Calculated properties

r2SCAN run on RaMgSbH (space group P3m1, trigonal) finished: V/N = 27.4 Å^3/atom
WC run on NaCrS2 (space group P-3m1, trigonal) (remark: doubtful: it includes the strain energy of another functional's geometry) finished: E_f = -0.97 eV/atom
r²SCAN-L run on Ti6Ge2Ta (space group P-62m, hexagonal) finished: electronic DOS in a window of about ±0.2 eV centered on the Fermi energy = 0.847 states/eV per atom
r²SCAN+SOC run on SrMnSb2 (space group P4/nmm, tetragonal), under biaxial strain of +1.5% in the (001) plane finished: maximum local spin moment = 4.135 μ_B, maximum absolute local orbital moment = 0.025 μ_B; vs experimental value: unstrained SrMnSb2 (orthorhombic Pnma): ordered moment 4 μB (single crystal, for Mn, 80 K, single-crystal neutron diffraction)
PET-MAD-S 1.6+D3(BJ) (machine-learned potential) run on ZnO2 (space group Pa-3, cubic), +1.5% uniaxial strain parallel to [111] finished: V/N = 9.6 Å^3/atom
r2SCAN run on InB3P3As (space group Cm, monoclinic), under biaxial strain of +1% in the (001) plane finished: longest In bond length in the first coordination shell = 2.445 Å, ε_zz (z normal to the (001) plane) = -0.756 %
PBEsol run on RhAgNiAl5 (space group P3m1) finished: V/N = 15.1 Å^3/atom
PBEsol run on Y3Si2C2 (space group I4/mmm) finished: electronic DOS in a window of about ±0.2 eV centered on the Fermi energy = 0.584 states/eV per atom, G_H = 50.43 GPa, Hill-averaged Young's modulus = 130.0 GPa, elastic modulus C11 = 180.4 GPa, elastic modulus C12 = 82.28 GPa, elastic modulus C13 = 47.58 GPa